Calculated properties

crystal  symmetry  functional  remark  result  observed
θ-Fe3C  -  r²SCAN  -  a 5.172 angstrom; unit-cell parameter b 6.531 angstrom; unit cell dimension c 4.558 angstrom  a = 5.084, b = 6.75, c = 4.515 Å (220 K, diffraction, on the paper's own axes)
Zn2MoO4(TeO3)  P21  B3LYP  -  a 5.203 angstrom; unit-cell parameter b 8.809 angstrom; unit cell dimension c 7.421 angstrom; beta 100.59 degrees  -
marcasite-type FeSe2  -  r²SCANh  -  a 4.766 angstrom; unit-cell parameter b 5.766 angstrom; unit cell dimension c 3.594 angstrom  a = 4.783, b = 5.777, c = 3.579 Å (50 K, diffraction, on the paper's own axes)
IrGe  Pnma  vdW-DF2  -  a 5.715 angstrom; unit-cell parameter b 3.828 angstrom; unit cell dimension c 6.582 angstrom  a = 5.6, b = 3.494, c = 6.287 Å (295 K, powder X-ray diffraction, on the paper's own axes)
Ba2YInSe5  Cmc21  PBE+D3  -  a 4.254 angstrom; unit-cell parameter b 18.685 angstrom; unit cell dimension c 13.234 angstrom  a = 4.252, b = 18.74, c = 13.271 Å (153 K, diffraction, on the paper's own axes)
K2FeGe3Se8  P21  vdW-DF3-opt2  -  a 7.396 angstrom; unit-cell parameter b 12.089 angstrom; unit cell dimension c 17.559 angstrom; beta 96.53 degrees  -
LiBH4  Pnma  PBE+D3  -  a 6.839 angstrom; unit-cell parameter b 4.274 angstrom; unit cell dimension c 6.535 angstrom  -
ZrB12  Fm-3m  SCAN  -  a 7.378 angstrom  a = 7.408 Å
orthorhombic LaRhO3  -  r²SCAN+rVV10  -  a 5.724 angstrom; unit-cell parameter b 7.884 angstrom; unit cell dimension c 5.502 angstrom  a = 3.94 Å (perovskite, only a listed, on the paper's own axes)
InCl3  C2/m  vdW-DF2  -  a 6.655 angstrom; unit-cell parameter b 11.499 angstrom; unit cell dimension c 6.418 angstrom; beta 109.86 degrees  a = 6.415, b = 11.09, c = 6.292 Å (229.99 K, X-ray diffraction, on the paper's own axes)
CdO  Fm-3m  optB86b-vdW  -  a 4.719 angstrom  a = 4.7 Å
CsCl-type YAu  -  HSE  -  a 3.592 angstrom  a = 3.559 Å (CsCl type, 298 K)
B2 HoRh  -  GGA-PBE  -  a 3.409 angstrom  a = 3.377 Å (CsCl type, 298 K)
Ag2MoI4O14  C2/c  revPBE  -  a 13.638 angstrom; unit-cell parameter b 6.212 angstrom; unit cell dimension c 18.117 angstrom; beta 97.37 degrees  -
NbMn2  P63/mmc  r²SCAN  -  a 5.028 angstrom; unit cell dimension c 8.046 angstrom  a = 4.87, c = 7.97 Å (C14)
Ag2GeS3  Cmc21  revPBE+D3  -  a 11.429 angstrom; unit-cell parameter b 7.041 angstrom; unit cell dimension c 6.397 angstrom  a = 11.79, b = 7.075, c = 6.342 Å (powder XRD refinement, on the paper's own axes)
CsErZnSe3  Cmcm  r²SCAN  -  a 4.122 angstrom; unit-cell parameter b 16.078 angstrom; unit cell dimension c 10.870 angstrom  a = 4.117, b = 15.816, c = 10.857 Å (153 K, diffraction, on the paper's own axes)
Ag8SnSe6  Pmn21  rev-vdW-DF2  it relaxed far from the starting structure  a 8.060 angstrom; unit-cell parameter b 7.782 angstrom; unit cell dimension c 11.001 angstrom  a = 7.917, b = 7.822, c = 11.045 Å (diffraction, on the paper's own axes)
tetragonal ADA (NH6AsO4)  -  optB88-vdW  -  a 7.637 angstrom; unit cell dimension c 7.726 angstrom  a = 7.698, c = 7.719 Å
AuCl3  P21/c  r²SCAN  -  a 6.648 angstrom; unit-cell parameter b 11.153 angstrom; unit cell dimension c 6.561 angstrom; beta 113.68 degrees  a = 6.57, b = 11.04, c = 6.44 Å (X-ray cell quoted from Acta Cryst. 11, on the paper's own axes)
GaP  -  GGA-PBE  -  a 5.508 angstrom  a = 5.451 Å (cubic, 300 K)
CsDyZnTe3  Cmcm  vdW-DF2  -  a 4.578 angstrom; unit-cell parameter b 17.235 angstrom; unit cell dimension c 12.055 angstrom  a = 4.384, b = 16.709, c = 11.619 Å (153 K, diffraction, on the paper's own axes)
Cs2CdGe3Se8  P212121  B3LYP  it relaxed far from the starting structure  a 8.030 angstrom; unit-cell parameter b 14.482 angstrom; unit cell dimension c 18.465 angstrom  a = 7.705, b = 12.682, c = 17.821 Å (293 K, diffraction, on the paper's own axes)
Ag2PdO2  Immm  vdW-DF3-opt2  -  a 3.007 angstrom; unit-cell parameter b 4.547 angstrom; unit cell dimension c 9.973 angstrom  a = 3.008 Å (X-ray powder diffraction, on the paper's own axes)